Calculated properties

Compound & Symmetry & System & Theory & Remark & Result & experiment \\
\hline
α-AgAlO$_{2}$ & - & -1.5% uniaxial strain parallel to [11$\bar{2}$0] & DFT-HSE06 & - & lattice parameter c 18.35 angstrom; ρ$_{calc}$ 6.337 g/cc; average nearest-neighbor distance ⟨d$_{NN}$⟩ 1.956 angstrom; minimum first-shell distance around O 1.908 angstrom; maximum first-shell O–neighbour separation r$_{max}$ 2.101 angstrom; average Poisson strain 0.274 % & unstrained AgAlO2 (3-layer polytype, R-3m): a = 2.887, c = 18.316 Å (powder XRD) \\
tetragonal TlInTe$_{2}$ & - & -2% (100) biaxial strain & DFT-r2SCAN & - & lattice parameter c 7.135 angstrom; ρ$_{calc}$ 7.149 g/cc; average nearest-neighbor distance ⟨d$_{NN}$⟩ 3.010 angstrom; minimum first-shell distance around Te 2.824 angstrom; maximum first-shell Te–neighbour separation r$_{max}$ 2.824 angstrom; (100) out-of-plane strain 1.817 % & unstrained TlInTe2 (I4/mcm): c = 7.181 Å \\
2H-YCuO2 & P63/mmc & +1.2% biaxial strain in the (10-10) plane & DFT-r2SCAN & - & lattice parameter c 11.50 angstrom; ρ$_{calc}$ 4.923 g/cc; average nearest-neighbor distance ⟨d$_{NN}$⟩ 1.943 angstrom; minimum first-shell distance around Cu 1.831 angstrom; maximum first-shell Cu–neighbour separation r$_{max}$ 1.831 angstrom; (10$\bar{1}$0) out-of-plane strain -1.015 % & unstrained YCuO2 (P63/mmc): a = 3.522, c = 11.42 Å (powder) \\
wurtzite CdTe & - & +0.8% (10$\bar{1}$0) biaxial strain & DFT-r2SCAN & - & lattice parameter c 7.658 angstrom; ρ$_{calc}$ 5.602 g/cc; average nearest-neighbor distance ⟨d$_{NN}$⟩ 2.842 angstrom; minimum first-shell distance around Cd 2.842 angstrom; maximum first-shell Cd–neighbour separation r$_{max}$ 2.855 angstrom; (10$\bar{1}$0) out-of-plane strain -0.796 % & unstrained CdTe (wurtzite, P63mc): a = 4.6, c = 7.5 Å, density 5.9 g/cm³ (300 K) \\
As$_{2}$O$_{3}$ & R3m, No. 160 & -1% uniaxial strain parallel to [1$\bar{1}$00] & HSE06+D3 & doubtful: two programs disagree under rVV10 & lattice parameter c 11.42 angstrom & - \\
Sc$_{2}$Ti$_{2}$Ir$_{3}$ & R$\bar{3}$m, No. 166 & +1.5% uniaxial strain parallel to [1$\bar{1}$00] & DFT-PBEsol & - & lattice parameter c 21.83 angstrom; ρ$_{calc}$ 10.52 g/cc; average nearest-neighbor distance ⟨d$_{NN}$⟩ 2.656 angstrom; minimum first-shell distance around Ir 2.595 angstrom; maximum first-shell Ir–neighbour separation r$_{max}$ 3.030 angstrom; average Poisson strain -0.507 % & - \\
SnS2 & R-3m & -2.4% uniaxial strain along [1-100] & HSE06+D3 & - & lattice parameter c 18.59 angstrom; ρ$_{calc}$ 4.325 g/cc; average nearest-neighbor distance ⟨d$_{NN}$⟩ 2.525 angstrom; minimum first-shell distance around S 2.525 angstrom; maximum first-shell S–neighbour separation r$_{max}$ 2.561 angstrom; average Poisson strain 0.621 % & unstrained SnS2 (hexagonal, P-3m1): density 4.5 g/cm³ \\
NaGaS$_{2}$ & I$\bar{4}$2d, No. 122 & - & DFT-HSE06 & doubtful: two programs disagree under PBEsol & lattice parameter c 9.335 angstrom & - \\
LiF$_{2}$H & R$\bar{3}$m, No. 166 & +3% (11$\bar{2}$0) biaxial strain & DFT-PBEsol & - & lattice parameter c 13.55 angstrom; ρ$_{calc}$ 2.163 g/cc; average nearest-neighbor distance ⟨d$_{NN}$⟩ 1.374 angstrom; minimum first-shell distance around F 1.153 angstrom; maximum first-shell F–neighbour separation r$_{max}$ 1.153 angstrom; (11$\bar{2}$0) out-of-plane strain -1.831 % & unstrained LiF2H (CsCl2I type, R-3m): a = 3.003, c = 13.186 Å; unstrained LiF2H (R-3m): density 2.22 g/cm³ \\
CsHgTlCl6 & P312 & +1% uniaxial strain along [11-20] & DFT-HSE06 & - & lattice parameter c 7.748 angstrom; ρ$_{calc}$ 3.878 g/cc; average nearest-neighbor distance ⟨d$_{NN}$⟩ 2.710 angstrom; minimum first-shell distance around Hg 2.662 angstrom; maximum first-shell Hg–neighbour separation r$_{max}$ 2.729 angstrom; average Poisson strain -0.472 % & - \\
C$_{6}$H$_{4}$BrNO & P2$_{1}$, No. 4 & at 3 gigapascals & r2SCAN+D3(BJ) & doubtful: two programs disagree under rVV10 & lattice parameter c 11.22 angstrom & C6H4BrNO (P21): a = 6.436, b = 3.837, c = 12.878 Å (single crystal, 100 K, single-crystal diffraction, on the paper's own axes) \\
Mn3Pt & P-4m2 & -0.8% uniaxial strain along [100] & DFT-PBEsol & - & lattice parameter c 3.761 angstrom; ρ$_{calc}$ 11.90 g/cc; average nearest-neighbor distance ⟨d$_{NN}$⟩ 2.565 angstrom; minimum first-shell distance around Pt 2.566 angstrom; maximum first-shell Pt–neighbour separation r$_{max}$ 2.683 angstrom; average Poisson strain 0.280 % & - \\
Chevrel-phase UMo$_{6}$S$_{8}$ & - & +2% (10$\bar{1}$0) biaxial strain & DFT-PBEsol & - & lattice parameter c 11.55 angstrom; ρ$_{calc}$ 6.754 g/cc; average nearest-neighbor distance ⟨d$_{NN}$⟩ 2.434 angstrom; minimum first-shell distance around U 2.799 angstrom; maximum first-shell U–neighbour separation r$_{max}$ 2.954 angstrom; (10$\bar{1}$0) out-of-plane strain -1.700 % & unstrained UMo6S8 (rhombohedral, R-3): a = 9.05, c = 11.32 Å (hexagonal axes) \\
Ca2Au5Al2 & P4/mmm & +0.5% biaxial strain in the (100) plane & DFT-r2SCAN & - & lattice parameter c 8.669 angstrom; ρ$_{calc}$ 10.11 g/cc; average nearest-neighbor distance ⟨d$_{NN}$⟩ 2.719 angstrom; minimum first-shell distance around Au 2.521 angstrom; maximum first-shell Au–neighbour separation r$_{max}$ 3.255 angstrom; (100) out-of-plane strain -0.555 % & - \\
USb$_{2}$ & P4/nmm, No. 129 & +0.5% uniaxial strain parallel to [100] & DFT-PBEsol & - & lattice parameter c 8.503 angstrom; ρ$_{calc}$ 10.40 g/cc; average nearest-neighbor distance ⟨d$_{NN}$⟩ 3.050 angstrom; minimum first-shell distance around Sb 3.007 angstrom; maximum first-shell Sb–neighbour separation r$_{max}$ 3.207 angstrom; average Poisson strain -0.208 % & unstrained USb2 (anti-Cu2Sb type, P4/nmm): a = 4.27, c = 8.748 Å (single crystal); unstrained USb2 (tetragonal, P4/nmm): density 10.04 g/cm³ \\
CuNi$_{2}$IO$_{6}$ & R3, No. 146 & - & DFT-PBEsol & doubtful: the cells may be in different spin or electronic states, so their differences needn't come from the stated change & lattice parameter c 13.28 angstrom & - \\
Ag$_{2}$TeCl$_{6}$ & R$\bar{3}$, No. 148 & +0.5% (11$\bar{2}$0) biaxial strain & r2SCAN+D3(BJ) & - & lattice parameter c 17.13 angstrom; ρ$_{calc}$ 4.088 g/cc; average nearest-neighbor distance ⟨d$_{NN}$⟩ 2.580 angstrom; minimum first-shell distance around Cl 2.560 angstrom; maximum first-shell Cl–neighbour separation r$_{max}$ 2.922 angstrom; (11$\bar{2}$0) out-of-plane strain -0.398 % & - \\
In$_{4}$C$_{3}$ & R$\bar{3}$m, No. 166 & +4.5% uniaxial strain parallel to [11$\bar{2}$0] & DFT-r2SCAN & - & lattice parameter c 29.06 angstrom; ρ$_{calc}$ 6.791 g/cc; average nearest-neighbor distance ⟨d$_{NN}$⟩ 2.238 angstrom; minimum first-shell distance around C 2.210 angstrom; maximum first-shell C–neighbour separation r$_{max}$ 2.516 angstrom; average Poisson strain -1.305 % & - \\
BaNiPdP$_{4}$ & I$\bar{4}$m2, No. 119 & -0.5% uniaxial strain parallel to [100] & DFT-r2SCAN & - & lattice parameter c 5.878 angstrom; ρ$_{calc}$ 5.405 g/cc; average nearest-neighbor distance ⟨d$_{NN}$⟩ 2.392 angstrom; minimum first-shell distance around Ba 3.262 angstrom; maximum first-shell Ba–neighbour separation r$_{max}$ 3.785 angstrom; average Poisson strain 0.274 % & - \\
Nb$_{5}$Si$_{3}$ & I4/mcm, No. 140 & -1.5% uniaxial strain parallel to [100] & DFT-r2SCAN & - & lattice parameter c 11.94 angstrom; ρ$_{calc}$ 7.130 g/cc; average nearest-neighbor distance ⟨d$_{NN}$⟩ 2.554 angstrom; minimum first-shell distance around Si 2.383 angstrom; maximum first-shell Si–neighbour separation r$_{max}$ 2.984 angstrom; average Poisson strain 0.352 % & unstrained Nb5Si3 (I4/mcm): density 7.16 g/cm³; unstrained Nb5Si3 (β, W5Si3 type, I4/mcm): a = 10.026, c = 5.072 Å \\
BaCa2NP & P4/mmm & - & DFT-r2SCAN & doubtful & lattice parameter c 5.338 angstrom & - \\
In4N2AsSb & P-4m2 & +0.5% uniaxial strain along [100] & DFT-r2SCAN & - & lattice parameter c 11.64 angstrom; ρ$_{calc}$ 6.258 g/cc; average nearest-neighbor distance ⟨d$_{NN}$⟩ 2.360 angstrom; minimum first-shell distance around As 2.575 angstrom; maximum first-shell As–neighbour separation r$_{max}$ 2.576 angstrom; average Poisson strain -0.202 % & - \\
C4H21NO6 & P21/m & at 2 GPa & r2SCAN+D3(BJ) & - & lattice parameter c 8.232 angstrom; ρ$_{calc}$ 1.357 g/cc; average nearest-neighbor distance ⟨d$_{NN}$⟩ 1.032 angstrom; minimum first-shell distance around O 0.986 angstrom; maximum first-shell O–neighbour separation r$_{max}$ 1.042 angstrom & C4H21NO6 (P21/m): a = 7.735, b = 8.094, c = 8.698 Å (single crystal, 100 K, single-crystal X-ray diffraction, on the paper's own axes) \\
CdS & R3m, No. 160 & -3% uniaxial strain parallel to [1$\bar{1}$00] & DFT-HSE06 & - & lattice parameter c 51.23 angstrom; ρ$_{calc}$ 4.741 g/cc; average nearest-neighbor distance ⟨d$_{NN}$⟩ 2.537 angstrom; minimum first-shell distance around S 2.536 angstrom; maximum first-shell S–neighbour separation r$_{max}$ 2.551 angstrom; average Poisson strain 1.054 % & unstrained CdS (phase not stated): density 4.82 g/cm³ (single crystal, hexagonal, class 6mm) \\